Calculated properties

Calculations on Al₄Ni₃Fe [No. 123] (+2.4% isotropic strain within the (100) plane) with DFT-r2SCAN yield a lowest optical phonon at the zone centre (negative if imaginary) of 120.6 cm⁻¹. Calculations on In₄NSb₃ [No. 160] with PET-OMAD-S (machine-learned potential) yield a lowest optical phonon at the zone centre (negative if imaginary) of 24.63 cm⁻¹. When SiC (R3m) is measured, the volume is 10.35 Å³/atom (diffraction). With DFT-PBEsol, we obtain for carborundum (SiC) [No. 12] a volume of 10.7 Å³ per atom. Calculations on Co₃BeTa₂ [No. 166] (cell parameters taken from Ta₂BeNb₃) with DFT-r2SCAN (remark: without LO-TO splitting) yield a highest zone-center phonon of 339 cm⁻¹. Calculations on GaCd₂AgS₄ [No. 121] with DFT-r2SCAN yield a static dielectric constant of 9.1. With DFT-PBEsol, we obtain for Ruddlesden-Popper Ba2SnO4 [I4/mmm] (+1.5% uniaxial strain along [100]) (remark: without LO-TO splitting) a highest zone-center phonon of 612 cm⁻¹. As measured, Mn (β, P4132) has a band gap of 0 eV (metallic, no gap). With DFT-HSE06, we obtain for elemental manganese (Mn) [No. 223] a calculated band gap of 0.00 eV. With DFT-HSE06, we obtain for NiYB₂ [No. 38] (ε_[100] = +1.5%, uniaxial) (remark: without LO-TO splitting) a highest zone-center phonon of 1032 cm⁻¹. With DFT-PBEsol, we obtain for Sn₃C [No. 164] a volume of 23.0 Å³ per atom. With DFT-PBEsol, we obtain for In4Al3P4Sb3 [R3m] a volume of 26.9 Å³ per atom. Calculations on Sr2TlInCl6 [R3] with DFT-PBEsol yield a bulk modulus of 21 GPa. Calculations on Cu₂AgRu [No. 25] with DFT-r2SCAN yield a density of states within about 0.2 eV of the Fermi level of 0.507 states/eV per atom, a mean Fermi velocity of 4.532 10⁵ m/s, a Drude plasma energy (mean over directions) of 5.242 eV and a resistivity times mean free path, ρλ (mean over directions) of 10.64 10⁻¹⁶ Ω m². Calculations on Cu₃Te [No. 221] with optB86b-vdW yield a volume of 15.1 Å³ per atom. Calculations on NiPtFe [No. 107] with DFT-r2SCAN yield a formation energy of -0.19 eV per atom. Calculations on CsRb2InBr2Cl2 [P2/m] with DFT-r2SCAN yield a density of 3.384 g/cm³, a mean distance to the nearest neighbour of 3.341 Å, a lattice constant a of 8.300 Å, a lattice constant b of 4.857 Å, a lattice constant c of 8.338 Å and a β of the conventional cell of 108.6 °. With DFT (LDA), we obtain for La3Y [Pm-3m] a density of states within about 0.4 eV of the Fermi level of 1.419 states/eV per atom, a shear modulus (Hill average) of 20.86 GPa, a Young's modulus (Hill average) of 52.08 GPa, a highest zone-centre vibration of the computed cell of 123.9 cm⁻¹, a Poisson's ratio (Hill average) of 0.248 and a longitudinal speed of sound in a polycrystal of 3.073 km/s. Calculations on In₂Cs [No. 74] with r²SCAN+D3(BJ)-ATM yield a density of states within about 0.2 eV of the Fermi level of 0.761 states/eV per atom. With PET-MAD-S 1.6 (machine-learned potential), we obtain for Be₄CdS₄Se [No. 160] a shear modulus (Hill average) of 42.79 GPa, a Young's modulus (Hill average) of 108.8 GPa, an elastic constant C11 of 131.5 GPa, an elastic constant C12 of 46.58 GPa, an elastic constant C13 of 44.00 GPa and an elastic constant C33 of 190.2 GPa. Calculations on BeMn2O3 [Imm2] with DFT-r2SCAN (remark: not the ground state) yield an electron effective mass of 0.27 electron masses. With DFT-r2SCAN, we obtain for CdAl4As4Te [R3m] a formation energy of -0.56 eV per atom. Experiment gives AlCu (C2/m) a volume of 14.03 Å³/atom (diffraction). Calculations on AlCu [No. 221] with BEEF-vdW yield a volume of 13.5 Å³ per atom. With MACE-MPA-0 (machine-learned potential), we obtain for AlMn₃Cr₂ [No. 123] an elastic constant C44 of 119.7 GPa, a Poisson's ratio (Hill average) of 0.209, a longitudinal speed of sound in a polycrystal of 6.502 km/s, a transverse speed of sound in a polycrystal of 3.945 km/s and an elastic Debye temperature of 570.7 K. Calculations on Pb2HgO2I2 [C2/m] with DFT (LDA) yield an electron effective mass of 0.38 electron masses. Calculations on ordered Ge₀.₈Sn₀.₂S₀.₂Se₀.₈ [No. 160] (+2.25% [1-100] uniaxial strain, lateral dimensions fixed) with PET-MAD-S 1.6 (machine-learned potential) yield a lowest optical phonon at the zone centre (negative if imaginary) of 33.01 cm⁻¹.